{"formula": "PdPtSi4", "sg": "Fdd2", "xc": "hybrid DFT (HSE06)", "volume per atom [A^3/atom]": 16}
{"formula": "AlO4W", "sg": "Cmmm", "xc": "r²SCAN+rVV10", "volume per atom [A^3/atom]": 10, "expt.": "AlO4W (C2/m): volume = 9.78 Å³/atom (diffraction)"}
{"formula": "FeCoNi5Pt", "sg": "Immm", "xc": "EAM (force field)", "volume per atom [A^3/atom]": 11}
{"formula": "Ga4LaRhSi2", "sg": "P4/mmm", "xc": "DFT (r2SCAN)", "volume per atom [A^3/atom]": 18}
{"formula": "AlCuGaLiSe4", "sg": "I-4", "xc": "r²SCANh", "volume per atom [A^3/atom]": 22}
{"formula": "Al3Fe4Hf4InIr2Rh2", "sg": "Fmm2", "xc": "PET-OMat-S (machine-learned potential)", "volume per atom [A^3/atom]": 15}
{"formula": "GeSSe", "sg": "Pc", "xc": "SevenNet-l3i5+D3(BJ) (machine-learned potential)", "volume per atom [A^3/atom]": 25}
{"formula": "AlNaSe2", "sg": "I-42d", "xc": "DFT (PBEsol)", "volume per atom [A^3/atom]": 26, "expt.": "AlNaSe2 (C2/c): volume = 24.88 Å³/atom (diffraction)"}
{"formula": "HfSb", "sg": "P213", "xc": "mBEEF", "volume per atom [A^3/atom]": 21}
{"formula": "Ti4Au4AlTl3", "sg": "P-43m", "xc": "PET-OMat-S+D3(BJ) (machine-learned potential)", "volume per atom [A^3/atom]": 20}
{"formula": "AlGaPSb", "sg": "P2/m", "xc": "DFT (r2SCAN)", "volume per atom [A^3/atom]": 25}
{"formula": "Ti2Cu3Al", "sg": "Cmmm", "xc": "PET-OMat-S (machine-learned potential)", "volume per atom [A^3/atom]": 14}
{"formula": "Mo3PdSe8", "sg": "R-3", "xc": "DFT (r2SCAN)", "volume per atom [A^3/atom]": 20}
{"formula": "Cd4HgS4Se", "sg": "R3m", "xc": "PET-OMAD-S (machine-learned potential)", "volume per atom [A^3/atom]": 26}
{"formula": "BiNbZr", "sg": "Fmmm", "xc": "DFT (PBEsol)", "volume per atom [A^3/atom]": 22}
{"formula": "Ir3Te2", "sg": "R32", "xc": "DFT (r2SCAN)", "volume per atom [A^3/atom]": 20}
{"formula": "N2OZr2", "sg": "I4/mmm", "xc": "DFT (r2SCAN)", "volume per atom [A^3/atom]": 18}
{"formula": "B4CoNi2Pt", "sg": "Pm", "xc": "DFT (PBEsol)", "volume per atom [A^3/atom]": 9}
{"formula": "MgNiO3", "sg": "R-3", "xc": "hybrid DFT (HSE06)", "volume per atom [A^3/atom]": 9}
{"formula": "SbZn2Zr", "sg": "I-4m2", "xc": "PET-MAD-S 1.6 (machine-learned potential)", "volume per atom [A^3/atom]": 19}
{"formula": "Fe3LaTa2", "sg": "P4/mmm", "xc": "r²SCAN+rVV10", "volume per atom [A^3/atom]": 16}
{"formula": "OSSb2Se", "sg": "C2/m", "xc": "r²SCAN+D3(BJ)", "volume per atom [A^3/atom]": 23}
{"formula": "Mo3Re2S10", "sg": "Cm", "xc": "r²SCAN+D3(BJ)", "volume per atom [A^3/atom]": 18}
{"formula": "Cu2NiO5Si", "sg": "C2/m", "xc": "DFT (PBEsol)", "remark": "doubtful", "volume per atom [A^3/atom]": 11}